formula	symmetry	case	method	calculated E_gap [eV]	measured
Sr2Sb2O2Se3	C2/m	-	OFR2	0.74	Sr2Sb2O2Se3 (P21/c): optical gap = 1.72 eV (at an unstated temperature, by diffuse reflectance, on a powder)
Ga2AlSb3	P63mc	-	HSE06	0.90	-
RhAsS	P213	-	HSE06	1.92	RhAsS (phase not stated): band gap = 1.2 eV
SnO2	Pnma	(001) slab, 11.3 Å film	TASK	2.84	bulk SnO2 (tetragonal, P42/mnm): band gap = 3.54 eV (300 K)
Rb2CdO2	Pbcn	-	HSE06	2.68	-
beta-KBH4	-	(001) slab, 13.0 Å film	HISS	7.51	-
Sr2LaAg6	-	(10-10) film, about 14 Å thick ({11-20} on the underlying hexagonal axes), with Cu for the outermost Ag	HSE06	0.00	-
ordered Hf0.5Zr0.5IrNi	Pm	-	HSE06	0.00	-
YbNi2P2	I4/mmm	(100) slab, 11.5 Å film	HSE06	0.00	-
TaW2	P63/mmc	-	HSE06	0.00	-
ordered Cd0.8Hg0.2Se	I-4m2	-	HSE06	1.08	-
CaMgAgGa	F-43m	(110) slab, 4.9 Å film	HSE06	0.00	-